DFT results

Formula; Space group; Case; Method; Remark; Result; measured
AuPd; P-3m1, #164; -; GGA-PBEsol; -; "phonon-limited resistivity along the c axis at 300 K 9.075 μΩ-cm; EPC constant λ 0.217; electronic mean free path ℓ at 300 K 13.23 nm"; AuPd (alloy, Fm-3m): resistivity = 23.53 μΩ cm (293 K, recommended value from a critical evaluation of measurements)
AuO2Rh; P6_3/mmc, #194; -; r²SCAN; without LO-TO splitting; highest Γ-point phonon frequency 645 1/cm; -
AuPtTi; I4mm, #107; -; r²SCAN; -; average volume per atom 16 Å3/atom; -
AgCuLi; Imm2, #44; -; LDA; -; average DOS within approximately ±0.2 eV of the Fermi level 0.260 states/eV per atom; -
GeO2 (germanium(IV) oxide); I-4m2, #119; -; r²SCAN; -; average volume per atom 17 Å3/atom; GeO2 (P42/mnm): volume = 9.26 Å³/atom (diffraction)
Cu2IrMn; I4/mmm, #139; -; vdW-DF-cx; -; net spin moment 1.0 Bohr magnetons per atom; -
Li2SnF6 (lithium hexafluorostannate); P-31m, #162; -; revTPSS; -; theoretical VBM–CBM gap 5.4 eV; -
BiOSbSr4; I4mm, #107; -; HSE; -; theoretical Eg (direct) 1.705 eV; -
Cd2SSe2Zn; P3m1, #156; -; HSE; -; theoretical Eg (direct) 1.760 eV; -
As3GaIn3P; P3m1, #156; -; PET-OMat-S (machine-learned potential); -; average volume per atom 27 Å3/atom; -
MgSe3Zn2; P3m1, #156; -; PET-OMAD-S (machine-learned potential); -; average volume per atom 24 Å3/atom; -
GaN4Sc2Y; R3m, #160; -; GGA-PBEsol; -; "elastic tensor component C13 100.0 GPa; elastic tensor component C33 395.5 GPa; elastic tensor component C44 93.22 GPa; VRH Poisson's ratio 0.282; polycrystalline P-wave velocity 7.809 km/s; polycrystalline transverse sound velocity 4.305 km/s"; -
Mo5Ta; Cmmm, #65; +1% equibiaxial strain in (001); EAM (force field); without LO-TO splitting; highest Γ-point phonon frequency 273 1/cm; -
MoNi2; P6/mmm, #191; -; GGA-PBEsol; -; lowest zone-center optical phonon frequency (negative if imaginary) 105.1 1/cm; -
CoSi (cobalt monosilicide); Pnma, #62; -2.4% equibiaxial strain in (001); SG4; -; average volume per atom 11 Å3/atom; -
ordered MgSe0.5Te0.5; P3m1, #156; at 1.5 GPa; HSE; -; theoretical Eg (direct) 2.719 eV; -
BiCsLi2; Pmmn, #59; -; HLE17; doubtful; hole effective mass mh* harmonically averaged over directions 0.491 m_0; -
Ca3SiO; Imma; -; HSE; -; theoretical VBM–CBM gap 0.6 eV; band gap = 0.87 eV (powder, diffuse reflectance)
AcCaGaO4; I4mm, #107; -; r²SCAN; doubtful; hole effective mass mh* harmonically averaged over directions 4.771 m_0; -
AlCl6Lu; C2, #5; -; vdW-DF-cx; -; heat of formation -2.0 eV/atom; -
PtTa; P4/nmm, #129; -; PET-OMat-S (machine-learned potential); -; "Hill-averaged shear modulus GH 80.78 GPa; VRH-averaged elastic modulus E 216.6 GPa; elastic tensor component C11 290.1 GPa; elastic tensor component C12 238.8 GPa; elastic tensor component C13 163.8 GPa; elastic tensor component C33 324.7 GPa"; -
HgPSb; Cm, #8; uniaxial strain ∥ [010]: +0.8%; rVV10; -; average volume per atom 29 Å3/atom; -
NaRbTa2S4; P-3m1; -; TPSS; doubtful; electron band mass 0.89 m_0; -
As4Ta3Y4Zr; C2/m, #12; -; GGA-PBEsol; -; average volume per atom 20 Å3/atom; -
PbFe2I6; C2/m; -; rVV10; -; net spin moment 0.9 Bohr magnetons per atom; -
InSn; Pm-3m, #221; -; r²SCAN; -; "average DOS within approximately ±0.2 eV of the Fermi level 0.523 states/eV per atom; mean magnitude of the group velocity on the Fermi surface 13.32 10⁵ m/s"; -
BaHfO6Sc2; R3, #146; -; r²SCAN; -; maximum zone-centre vibrational frequency of the computational cell 685.2 1/cm; -
Ta2Pd; Fmmm; -; HSE; -; "average DOS within approximately ±0.2 eV of the Fermi level 0.682 states/eV per atom; mean magnitude of the group velocity on the Fermi surface 5.093 10⁵ m/s; Hill-averaged shear modulus GH 58.26 GPa; VRH-averaged elastic modulus E 160.1 GPa; VRH Poisson's ratio 0.374; polycrystalline P-wave velocity 4.321 km/s"; -
AlLuO8Ta2; Cmmm, #65; -; MS1; -; electron band mass 1.28 m_0; -
B2Bi5Ga2In; R3m, #160; -; PET-MAD-S 1.6 (machine-learned potential); -; average volume per atom 29 Å3/atom; -
Ni2RuW; I-4m2, #119; -; HSE; -; "elastic tensor component C13 247.7 GPa; elastic tensor component C33 437.4 GPa; elastic tensor component C44 153.4 GPa; VRH Poisson's ratio 0.321; polycrystalline P-wave velocity 5.835 km/s; polycrystalline transverse sound velocity 2.996 km/s"; -
Ge5Sn; P3m1, #156; -; LDA; -; lowest zone-center optical phonon frequency (negative if imaginary) 48.63 1/cm; -